Simulation summary

rVV10 predicts that Ca2SCl2 (space group R-3m) has a volume of 25.7 A^3/atom. r2SCAN predicts that η-TiNi3 (space group P63/mmc) has a volume of 11.4 A^3/atom. As measured, TiNi3 (P63/mmc) has a volume of 11.67 Å³/atom (diffraction). MACE-MPA-0 (machine-learned potential) gives Pd6SnAs (space group C2/m) (remark: doubtful: this method may have relaxed the cell to another structure than the given one) a volume of 16.2 A^3/atom. PBEsol predicts that La2Cu4GeSbP2 (space group I212121) has a volume of 17.7 A^3/atom. HSE06 gives InAl3As2Sb2 (space group Cm) a volume of 27.3 A^3/atom. PBEsol predicts that RbGeVCl6 (space group P312) has a volume of 29.2 A^3/atom. r2SCAN predicts that ZrPtSi (space group P-62m) has a volume of 16.4 A^3/atom. When ZrPtSi (Pnma) is measured, the volume is 16.17 Å³/atom (295 K, diffraction). SCAN+rVV10 gives Mg2HgZnSe4 (space group I-42m) a volume of 25.6 A^3/atom.